DFT results

vdW-DF3-opt2 gives zincblende CdSe [F-43m, cubic] a volume of 28.8 Å^3/atom. Experiment gives CdSe (P63mc) a volume of 28.05 Å³/atom (diffraction).
DFT-LDA predicts that BrLaO [P4/nmm, tetragonal] has a theoretical smallest direct band-gap energy E<sub>g</sub>,dir of 3.43 eV. In the lab, it shows an optical gap of 5.35 eV (powder, diffuse reflectance edge).
MACE-MPA-0 (a learned potential that was trained on PBE), at its own relaxed structure and not DFT's gives alpha-O<sub>2</sub>Sb a volume of 13.7 Å^3/atom. Experiment gives it a volume of 12.83 Å³/atom (diffraction).
r2SCAN, corrected for spin-orbit coupling predicts that Heusler Ru<sub>2</sub>SnTi has an E<sub>f</sub> of -0.64 eV per atom.
r2SCAN+D4 predicts that rynersonite (CaO<sub>6</sub>Ta<sub>2</sub>) has an a-axis lattice constant of 11.073 Å, a b-axis length of 7.491 Å and a c lattice constant of 5.347 Å. Experiment gives it a = 11.068, b = 7.505, c = 5.378 Å (diffraction, on the paper's own axes).
vdW-DF-cx predicts that γ-Ni<sub>31</sub>Si<sub>12</sub> has an E<sub>f</sub> of -0.52 eV per atom. Experiment gives it a formation enthalpy of -1850 kJ/mol, or -0.4459 eV/atom.
HSEsol gives chalcopyrite CuAlS2 [I-42d] a bulk modulus B of 89 GPa. Measurements on it find a bulk modulus of 94 GPa (chalcopyrite).
AFQMC predicts that AlSb (geometry optimized at the r²SCAN+rVV10 level) has a cohesive energy of 3.49 eV per atom. Measurements on it find a cohesive energy of 160 kcal/mol (ZnS type, atomization enthalpy at 298 K, thermochemical cycle).